DFT results

[HSE06] hexagonal ordered HfZrCSe0.5S0.5 [P-6m2], 3/3 superlattice: mean atomic volume = 16 Å^3/atom
[r²SCANh] Mg3ZnSe2Te2 [Pmm2]: computed energy band gap = 2.6 eV
[PBEsol] monoclinic ordered Ag2PbSe1.5S1.5 [Cm], 2/2 superlattice: formation energy from the elements = -0.1 eV/atom
[HSE06] tetragonal ordered SrCuAl0.5Ga0.5N [P4mm], 1/1 superlattice: mean atomic volume = 17 Å^3/atom
[HSE06] orthorhombic ordered RbSr0.5Ca0.5As0.5P0.5 [Pmm2], 1/1 superlattice: mean atomic volume = 36 Å^3/atom
[WC] monoclinic ordered Sn0.5Ge0.5Se0.25S0.25Te0.5 [Pm], 1/1 superlattice: computed energy band gap = 0.3 eV
[revTPSS] tetragonal Nb-Ru-Ti compound NbRu2Ti [P4/mmm]: computed energy band gap = 0.0 eV
[r2SCAN] tetragonal copper nickel oxide CuNiO2 [P-4m2], 2/2 superlattice: bulk elastic modulus = 188 GPa
[SCAN] trigonal C6MoSi3VW [P3m1], 2/2 superlattice (remark: doubtful: it includes the strain energy of another functional's geometry): formation energy from the elements = 0.2 eV/atom
[OFR2] tetragonal Ta-Ti-W-Ru compound Ta2Ti2WRu3 [P4/mmm], 4/4 superlattice: mean atomic volume = 15 Å^3/atom
[r2SCAN] tetragonal ordered Al0.5Ga0.5Te [P4/mmm], 1/1 superlattice: formation energy from the elements = -0.2 eV/atom
[PET-OMat-S (machine-learned potential)] Heusler FeCo2Ge [Fm-3m]: formation energy from the elements = -0.2 eV/atom [observed: formation enthalpy -46 kJ/mol, or -0.12 eV per atom (give or take 0.022, at 298 K, by direct synthesis calorimetry)]
[LDA] L12 TiCo3 [Pm-3m]: D(E) averaged from about 0.4 eV below to about 0.4 eV above E_F = 1.384 states/eV per atom, highest spin magnetic moment among all atomic sites = 0.000 Bohr magnetons
[optPBE-vdW] tetragonal Pt-Al compound Pt2Al [I4/mmm]: D(E) averaged from about 0.4 eV below to about 0.4 eV above E_F = 0.362 states/eV per atom, G_Hill = 53.64 GPa, E_Hill = 147.2 GPa, c11 = 290.5 GPa, c12 = 115.4 GPa, c13 = 171.2 GPa
[PBEsol+D3] rhombohedral CsBrCl2 (cesium bromodichloride) [R-3m]: m_h* (harmonic average over directions) = 1.884 m_0
[r2SCAN] trigonal ordered Mg0.5Zn0.5S [P3m1], 1/1 superlattice: m_e* = 0.22 m_0